| compound | space group | system | method | elastic stiffness constant C44 [GPa] | isotropic Poisson ratio (VRH) | longitudinal wave speed c_L in a polycrystal [km/s] | transverse elastic wave velocity in the polycrystal [km/s] | elastic Debye temperature θ_D [K] | measured |
|---|---|---|---|---|---|---|---|---|---|
| Cd5Be2S6Se | R3m | - | PET-OMat-S+D3(BJ) (machine-learned potential) | 16.75 | 0.363 | 4.375 | 2.030 | 242.1 | - |
| Ba2Al2O5 | No. 123 | 20 GPa | rigid-ion Morse (force field) | 96.67 | 0.396 | 6.598 | 2.740 | 404.9 | - |
| TiNb2AlC2 | No. 194 | - | MACE-MPA-0 (machine-learned potential) | 135.7 | 0.259 | 8.101 | 4.623 | 648.0 | - |
| Li5CoSeO2 | P4/mmm | - | MACE-MPA-0 (machine-learned potential) | 27.21 | 0.256 | 5.778 | 3.310 | 456.8 | - |
| Hf6Ga2C | No. 123 | - | PET-OMat-S (machine-learned potential) | 67.76 | 0.289 | 4.115 | 2.243 | 280.4 | - |
| FeIr4Si2 | No. 166 | - | PET-OMat-S (machine-learned potential) | 110.9 | 0.327 | 4.907 | 2.490 | 343.9 | - |
| Sc3CoGa3Ge2 | No. 189 | - | MACE-MPA-0 (machine-learned potential) | 75.62 | 0.272 | 5.344 | 2.991 | 385.7 | - |
| NiPtF6 | No. 149 | - | PET-OMat-S (machine-learned potential) | 46.67 | 0.294 | 4.233 | 2.285 | 329.7 | - |
| MgHfPd2 | No. 225 | - | LDA | 61.79 | 0.369 | 4.476 | 2.039 | 270.4 | - |
| TiZrCN | No. 123 | - | PET-OMAD-S (machine-learned potential) | 128.1 | 0.223 | 8.465 | 5.057 | 749.7 | TiZrCN (alloy, Fm-3m): Poisson's ratio 0.21 (sound velocity) |
| Ru2RhNi2Ga5 | No. 166 | - | SevenNet-l3i5 (machine-learned potential) | 14.08 | 0.441 | 4.594 | 1.488 | 212.4 | - |
| TiMoCN | No. 123 | - | PET-OMAD-S (machine-learned potential) | 115.5 | 0.278 | 7.864 | 4.358 | 675.2 | - |